Crystal & Symmetry & System & Functional & Remark & Result & measured \\
\hline
B2 RuAl & - & - & GGA-PBEsol & - & bulk modulus 219 GPa & bulk modulus = 208 GPa (polycrystal, experimental column of Table 8) \\
intermetallic NiAgCu2 & P4/mmm & - & GGA-PBE & - & lattice constant a 3.783 Å; lattice constant c 3.667 Å; density 9.292 g/cm³; mean distance to the nearest neighbour 2.634 Å & - \\
intermetallic Ta5Nb & P2/m & (001)-plane biaxial strain: +1% & r²SCAN & - & lattice constant a 2.894 Å; lattice constant b 4.725 Å; lattice constant c 8.016 Å; density 15.12 g/cm³; mean distance to the nearest neighbour 2.828 Å; shortest distance from Nb to its first shell of neighbours 2.830 Å & - \\
ordered InSb0.5As0.5 & P-4m2 & P-4m2 chemical order, 67% hetero-pairs & GGA-PBE & - & lattice constant a 4.535 Å; lattice constant c 12.83 Å; density 5.366 g/cm³; mean distance to the nearest neighbour 2.748 Å & - \\
titanium tantalum vanadium silicide (TiTaVSi6) & P2 & uniaxially strained by +2% along [010] & GGA-PBEsol & - & volume 13.8 Å³/atom & - \\
copper scandium fluoride (CuScF4) & R-3m & - & GGA-PBEsol & doubtful & hole mass (harmonic mean over directions) 4.788 m_e & - \\
Sn2HfSiO8 & P3m1 & - & r²SCAN & doubtful: it includes the strain energy of another functional's geometry & formation energy -2.23 eV/atom & - \\
GeBiSbTe4 & - & sheet & GGA-PBE & - & ionization potential 5.08 eV & - \\
ZrSiO4 & C2 & - & GGA-PBE & - & mean distance from the Zr site to its 4 nearest neighbours 1.959 Å & - \\
Sn3HfO8 & P2/m & - & GGA-PBE & - & volume 12.6 Å³/atom & - \\
WSSe & - & nanosheet & revPBE & doubtful & ionization potential 4.97 eV & - \\
LiPO2 & P3m1 & - & r²SCAN+D3(BJ) & - & electron effective mass 1.27 m_e & - \\
ordered GeS0.25Se0.25Te0.5 & Pmm2 & - & PET-OMat-S (machine-learned potential) & - & formation energy -0.12 eV/atom & - \\
Sr2HfTiO6 & P4/mmm & +2.4% uniaxial strain along [001], other dimensions held & MACE-MPA-0+D3(BJ) (machine-learned potential) & - & energy relative to the unstrained cell 7.374 meV/atom; uniaxial stress, positive in tension 7.264 GPa & - \\
orthorhombic perovskite PbBaO3 & - & (001)-plane biaxial strain: +2.4% & PBE+D3(BJ) & - & calculated band gap 0.16 eV & - \\
ordered CdS0.25Se0.25Te0.5 & Pm & external pressure of 1.5 GPa & GGA-PBE & - & calculated band gap 0.42 eV & - \\